Ru1 Ti1 in Pm-3m by PBEsol → density of states within about 0.2 eV of the Fermi level 0.244 states/eV per atom, mean Fermi velocity 7.504 10⁵ m/s, shear modulus (Hill average) 118.9 GPa, Young's modulus (Hill average) 305.7 GPa, elastic constant C11 457.4 GPa, elastic constant C12 127.7 GPa
AlB2-type HfB<sub>2</sub>, +1.6% (0001) biaxial strain by MACE-MPA-0 (machine-learned potential) → volume 10.2 Å³ per atom [experiment: unstrained HfB2 (P6/mmm): volume = 9.90 Å³/atom (diffraction)]